First-principles data

InS (P6_3/mmc, no. 194), ultrathin sheet, number of layers: 2; PBE+D3(BJ); ionisation energy 6.13 eV
LaBiOSe2 (P4/nmm), (100) surface, 4.1 Å film; PBEsol; ionisation energy 5.37 eV
CrSiTe3, neutral chromium antisite on the silicon site in a sheet, 30 atoms per supercell; PBEsol (remark: doubtful); ionisation energy 4.97 eV
ScInN2 (C2/m, no. 12), (010)-oriented surface, t_film = 6.5 Å; PBE; ionisation energy 4.35 eV
InAlPSb (P3m1, no. 156), (11-20)-oriented surface, t_film = 4.3 Å; HSEsol; ionisation energy 5.89 eV
3R-ZrCl2 (R3m, no. 160), ultrathin sheet, number of layers: 5; PBE+D3(BJ) (remark: doubtful); ionisation energy 3.90 eV
α-TeO2 (P41212), (001) surface, 7.4 Å film; PBE; ionisation energy 5.73 eV
RbLuSe2 (R-3m), (11-20) surface, 8.3 Å film; PBEsol; ionisation energy 4.47 eV
γ-Y2Si2O7, (010)-oriented surface, t_film = 10.8 Å; r2SCAN; ionisation energy 6.69 eV
skippenite (Bi2Se2Te), ultrathin sheet, number of layers: 3; HSE06@PBE; ionisation energy 5.68 eV
MgZn3O4 (P3m1, no. 156), (11-20)-oriented surface, t_film = 4.9 Å; PBE+D3(BJ); ionisation energy 5.71 eV
hexagonal Na3Bi (P6_3/mmc, no. 194), (0001)-oriented surface, t_film = 14.4 Å; PBEsol; ionisation energy 2.83 eV
SnO (Pmn21), sheet, 3 layers; revTPSS; ionisation energy 5.05 eV; vs experiment: SnO (P4/nmm): ionisation energy 4.65 eV (film, p-type, measured in air, photoelectron spectroscopy in air)
epsilon-In2S3, (0001)-oriented surface, t_film = 8.9 Å; PBEsol; ionisation energy 6.74 eV
InAl2GaAs3Sb (Cm, no. 8), (010)-oriented surface, t_film = 4.2 Å; PBE0@PBE; ionisation energy 6.03 eV
Ruddlesden-Popper Ba2PbO4, (001)-oriented surface, t_film = 13.3 Å; HSE06@PBE (remark: doubtful: the step to a band edge, which was taken from another method's bands, may not hold here); ionisation energy 5.09 eV
CdSnPSb (R3m, no. 160), (11-20)-oriented surface, t_film = 4.4 Å; PBE+D3; ionisation energy 5.23 eV
MgCd2HgSe4 (Cm), (010) surface, 6.4 Å film; AM05; ionisation energy 5.67 eV
In2AsSb (P3m1), (11-20) surface, 8.9 Å film; LDA; ionisation energy 5.04 eV
NaBiF4 (R-3m), (11-20) surface, 6.0 Å film; LDA; ionisation energy 6.30 eV
m-ZrO2, (001)-oriented surface, t_film = 10.4 Å; PBEsol; ionisation energy 7.06 eV
GaAl2Sb3 (P3m1, no. 156), (11-20)-oriented surface, t_film = 4.3 Å; PBEsol; ionisation energy 5.04 eV
stishovite (SiO2) (P42/mnm), (110) surface, 5.9 Å film; PBE+D3; ionisation energy 7.95 eV; vs experiment: SiO2 (amorphous): ionisation energy 9.4 eV
ScAlN2 (R-3m, no. 166), (11-20)-oriented surface, t_film = 6.1 Å; PBE; ionisation energy 4.04 eV
In2GaSb3 (P3m1, no. 156), (11-20)-oriented surface, t_film = 9.0 Å; RPBE+D3; ionisation energy 4.32 eV
Cd4S2SeTe (Cm), (010) surface, 6.4 Å film; r2SCAN; ionisation energy 5.96 eV
3R-WS2 (R3m, no. 160), ultrathin sheet, 1 ML; LDA; ionisation energy 5.67 eV; vs experiment: WS2 (R3m): ionisation energy 5.74 eV (film, 1 layer)
Al2NP (P3m1, no. 156), (11-20)-oriented surface, t_film = 8.6 Å; LDA; ionisation energy 5.21 eV
Hg5SeTe4 (Cm, no. 8), (010)-oriented surface, t_film = 9.1 Å; HSEsol; ionisation energy 5.48 eV
beta-Sn3N4 (P6_3/m, no. 176), (0001)-oriented surface, t_film = 3.4 Å; HSE06@PBE; ionisation energy 6.92 eV; vs experiment: Sn3N4 (Fd-3m): ionisation energy 5.9 eV (film)
HfWO4 (P2_1/c, no. 14), (001)-oriented surface, t_film = 7.7 Å; LDA; ionisation energy 4.37 eV
In2Ga3As5 (R3m, no. 160), (11-20)-oriented surface, t_film = 6.2 Å; r2SCAN+D3(BJ); ionisation energy 5.18 eV